DFT results

compound  space group  system  measured  method  remark  atomic volume [A^3/atom]
SrCaRu2O6  C2/m  -  -  r²SCAN  -  11.5
rhombohedral PbZrO3  R-3, rhombohedral  -  PbZrO3 (Pbam): volume 14.27 Å³/atom (100 K, diffraction)  HSE  doubtful: it relaxed to a cell whose proportions differ from the given one's by over 8%  18.8
tetragonal Hg2PoTe  P4/mmm, tetragonal  +3% uniaxial strain along [110]  -  DFT-LDA  -  28.3
orthorhombic Ga4AlInN6  Cmmm, orthorhombic  +0.8% uniaxial strain along [001]  -  rev-vdW-DF2  -  10.3
rhombohedral PtN2O2  R-3m, rhombohedral  -1.2% uniaxial strain along [1-100]  -  r2SCAN+D3(BJ)  -  13.4
monoclinic La4PTe2S  P2/m, monoclinic  -  -  HSE  -  29.9
cubic CuGaF4  P-43m, cubic  at 4 GPa  -  rev-vdW-DF2  -  14.0
orthorhombic InAl3PAs3  Pmm2, orthorhombic  -1.6% uniaxial strain along [001]  -  HSE  -  23.3
anatase-type ZrO2  I4_1/amd, tetragonal  -  ZrO2 (P21/c): volume 11.72 Å³/atom (diffraction)  DFT-LDA  -  14.0
tetragonal Ca2TaPt4Si3  P-4m2, tetragonal  -  -  rev-vdW-DF2  -  18.1
monoclinic MgIn2Se2Te2  C2, monoclinic  -3.6% biaxial strain in the (001) plane  -  r²SCAN  -  31.2
tetragonal BaLuCuCoO5  P4mm, tetragonal  -  -  r²SCAN  -  12.5
trigonal La2NBr2  P-3m1, trigonal  -  -  r2SCAN+D3(BJ)  -  26.3
tetragonal Fe4Pt6CoNi  P4/mmm, tetragonal  at 4 GPa  -  GGA-PBEsol  -  13.0
hexagonal N  P6_3/mmc, hexagonal  -1% biaxial strain in the (0001) plane  -  r2SCAN+D3(BJ)  doubtful: two programs disagree under rev-vdW-DF2  19.8
rhombohedral In4NAs2Sb  R3m, rhombohedral  -  -  GGA-PBEsol  -  26.2